DFT results

- Ba3ZrTi2O9 (Amm2): rigid-ion Morse (force field) volume 13.5 Å³ per atom
- NaAgCrO4 (I-4): vdW-DF2 volume 18.4 Å³ per atom
- ZrAuIn (P-42m): PET-OMAD-S (machine-learned potential) volume 22.8 Å³ per atom
- NaSnF2Br (P21/m): DFT-PBEsol volume 20.4 Å³ per atom
- Sc4Pt3Zn (P4/mmm), -1.6% isotropic strain within the (001) plane: SG4 volume 17.2 Å³ per atom
- BaCuO2 (Cmmm), under uniaxial strain of +1.6% in the [010] direction: DFT-PBEsol volume 15.0 Å³ per atom
- Fe2NiB (I-4), under uniaxial strain of +3% in the [100] direction: DFT-PBEsol volume 9.2 Å³ per atom
- Ti2Si5C7 (R3m), -2.25% isotropic strain within the (0001) plane: DFT (r2SCAN) volume 10.7 Å³ per atom
- Na2BaIrO4 (I-4m2): DFT (r2SCAN) volume 15.5 Å³ per atom
- Hf3GeN (Cmcm), -1.6% biaxial strain in the (100) plane: DFT-PBEsol volume 15.5 Å³ per atom
- Hf3SiO8 (I-42m): DFT-PBEsol volume 10.5 Å³ per atom
- tetrabasic lead sulfate (Pb5SO8), -2% isotropic strain within the (001) plane: DFT (r2SCAN) volume 17.6 Å³ per atom; vs experiment: unstrained Pb5SO8 (P21/c): volume = 17.52 Å³/atom (diffraction)